Calculated properties

compound; space group; system; method; remark; result; lab value
GaAlPBi; Pmn21; -; r²SCAN+rVV10; -; volume per atom 25 Å³ per atom; -
Ba2SrAl2SnO9; P-3m1; -; MACE-MPA-0 (machine-learned potential); -; volume per atom 13 Å³ per atom; -
Pd2AuIn; P4/mmm; -; MS1; -; volume per atom 16 Å³ per atom; -
C11H15CuCl2N2O2; P1; at 1 GPa; rVV10; doubtful: the cell isn't fully relaxed; frequency of the lowest Γ-point optical mode (negative values denote imaginary frequencies) 41.57 cm⁻¹; -
BaSrRu2O6; Imm2; +1.5% uniaxial strain along [001]; r2SCAN; -; net magnetic moment μ 0.4 μB per atom; -
Nb2O5; C2/m; -; HSE06; doubtful: a label or description may not fit the structure that was computed; "crystal density 3.573 g cm⁻³; d_min(Nb–first shell) 1.805 Å; largest Nb–ligand distance in the first coordination shell 2.121 Å"; Nb2O5 (phase not stated): density 4.55 g/cm³
FePt5; C2/m; -; PET-OMat-S (machine-learned potential); -; "arithmetic mean of the Voigt and Reuss shear moduli 69.47 GPa; modulus of elasticity (Hill average) 183.0 GPa; Poisson's ratio ν_H in the Hill approximation 0.317; polycrystalline longitudinal sound velocity 3.710 km/s; polycrystalline transverse sound velocity 1.920 km/s; θ_D from elastic constants 258.6 K"; -
Ti4N2O5; I4cm; -; PBEsol; -; "frequency of the lowest Γ-point optical mode (negative values denote imaginary frequencies) 98.41 cm⁻¹; one-third of the trace of the high-frequency dielectric tensor 9.748; long-wavelength refractive index n_∞ averaged over polarisation directions 3.122"; -
Sc6WO12; R-3; at 1.5 GPa; r2SCAN; -; "lattice parameter along the a axis 9.243 Å; lattice parameter c 8.732 Å; crystal density 4.978 g cm⁻³; average distance from each atom to its closest neighbor 1.996 Å; d_min(O–first shell) 1.924 Å; largest O–ligand distance in the first coordination shell 2.211 Å"; Sc6WO12 (R-3) at ambient pressure: a = 9.326, c = 8.826 Å (diffraction)
Ca3SiO; Imma; -1% uniaxial strain along [010]; PET-OMat-S (machine-learned potential); -; volume per atom 21 Å³ per atom; unstrained Ca3SiO (Pnma): volume 20.98 Å³/atom (diffraction)
CaSiSe3; Pm-3m; -; PBEsol; -; frequency of the lowest Γ-point optical mode (negative values denote imaginary frequencies) -101.4 cm⁻¹; -
Ta3Cr4; I4/mmm; -; r2SCAN; without LO-TO splitting; ω_max(Γ) 348 cm⁻¹; -
Co3Ga2Ge; Cmmm; spins alternating (001) planes; PBEsol; -; "electronic DOS in a window of about ±0.4 eV centered on the Fermi energy 0.720 states/eV per atom; max. atomic spin moment m_s 0.297 μ_B; energy relative to the ferromagnetically initialized state 19.13 meV per Co atom"; -
C12H8O4S4; C2221; +2.4% biaxial strain in the (001) plane, other dimensions held; r²SCAN+D3(BJ); -; electron band mass 2.00 mₑ; -
CdHg2S3; Cc; -; Stillinger-Weber (force field); -; volume per atom 25 Å³ per atom; -
Hf2MoCd; P4/mmm; -; HSE06; -; "electronic DOS in a window of about ±0.2 eV centered on the Fermi energy 0.472 states/eV per atom; Fermi-surface average of v_F 5.097 10⁵ m/s"; -